Computed values

DFT-r2SCAN gives the (100) surface of MgNb2Ir2 [P4/mbm] (7.6 Å film) a density of states within about 0.2 eV of the Fermi energy of 0.990 states/eV per atom. PBEsol+SOC predicts that P_O in scheelite-type CaMoO4 (1/16 substitution) (remark: doubtful) has a calculated width of the largest electronic gap close to EF of 1.183 eV. Experimentally, undoped CaMoO4 (tetragonal scheelite, I41/a) has a band gap of 3.79 eV (powder, UV-vis diffuse reflectance). r2SCAN+rVV10 gives Fe3CoPd2Ni6 [Pm] a density of states within about 0.4 eV of the Fermi energy of 0.562 states/eV per atom, a near-EF spin polarization of -49.96 % and a max. atomic spin moment ms of 3.287 Bohr magnetons. DFT-r2SCAN gives Mo_Hf^{0} in HfTiMoSi6 [P2] (36-site supercell) an average outward displacement of the defect's nearest neighbors of -0.045 Å and a maximum atomic displacement in the host lattice of 0.069 Å.